| compound | space group | theory | result | experiment |
|---|---|---|---|---|
| Mg3Sb2 | Ia-3 | r2SCAN+rVV10 | energy above hull 0.0 meV/atom; cohesive energy 2.70 eV/atom; density 3.60 g/cm³; formation energy with spin-orbit coupling -0.492 eV/atom | Mg3Sb2 (hexagonal, P-3m1): density 4 g/cm³, formation enthalpy -300 kJ/mol (298 K) |
| Mo4 Ta3 W1 | No. 123 | r2SCAN | unscreened plasma energy of free electrons 7.28 eV; least unscreened plasma energy over polarisations 6.71 eV; lowest plasmon 15.17 eV; plasmonic quality −ε1/ε2 at 633 nm 0.17; sunlight absorbed by an opaque piece 35 %; daylight through a 10 nm film 23 % | - |
| Hf1 O7 Pb1 Si2 | No. 5 | r2SCAN | electron mass (at 24° from c) 0.65 m_e; electron mass (along b) 1.3 m_e; electron mass (at 3° from [101]) 3.0 m_e | - |
| monostrontium ruthenate | No. 194 | r2SCAN | plasma frequency 1.88 eV; rms Fermi velocity 2.51 ×10⁵ m/s; resistivity times mean free path 36.8 ×10⁻¹⁶ Ω m²; lowest plasma frequency 1.64 eV; highest plasma frequency 1.99 eV; resistivity times mean free path along best axis 30.5 ×10⁻¹⁶ Ω m² | SrRuO3 (Pnma): plasma energy 3.41 eV (film, Drude-Lorentz fit to ellipsometry) |
| Mg2 Mo1 Nb1 O6 | No. 146 | r2SCAN+U | elastic constant (C11) 303 GPa; elastic constant (C12) 130 GPa; elastic constant (C13) 122 GPa; elastic constant (C33) 272 GPa; elastic constant (C44) 104 GPa; elastic constant (C14) -5.9 GPa | - |
| dicesium uranium hexachloride | No. 164 | r2SCAN+U | energy of formation -2.3 eV per atom | formation enthalpy -2.297 eV/atom (298 K, solution calorimetry) |
| Cu3Ag | Pmmm | r2SCAN | shear modulus 32.4 GPa; Young's modulus 90.2 GPa; Poisson ratio 0.39; density 9.56 g/cm³; hydrostatic bulk modulus 140 GPa; universal anisotropy index 14 | - |
| Cu1 Ga1 Mg3 Pt1 Y3 | No. 174 | r2SCAN | interband ε2 (3 eV) 7.8; interband ε2 (5 eV) 6.7 | - |
| NbRhPt4 | Cmmm | r2SCAN | site moments (Rh) 0.21 μB | - |
| Cd1 H2 I2 | No. 140 | r2SCAN+rVV10 | electrons per atom (filled shells, Cd 4d) 10; band centre from the valence band top (filled shells, Cd 4d) -7.63 eV; electrons per atom (filled shells, H 1s) 1.0; band centre from the valence band top (filled shells, H 1s) -4.29 eV; electrons per atom (filled shells, I 5p) 5.5; band centre from the valence band top (filled shells, I 5p) -1.22 eV | - |
| BaLa5Sn3 | P63/mcm | r2SCAN | electrons per atom (filled shells, Sn 5s) 1.4; band centre from the Fermi level (filled shells, Sn 5s) -7.05 eV; electrons per atom (filled shells, Sn 5p) 3.1; band centre from the Fermi level (filled shells, Sn 5p) -1.78 eV | - |
| Ge6 Mn6 Tm1 | No. 191 | r2SCAN | nearest neighbours (Mn–Ge) 2.51 Å; nearest neighbours (Ge–Ge) 2.54 Å; nearest neighbours (Tm–Ge) 2.79 Å | - |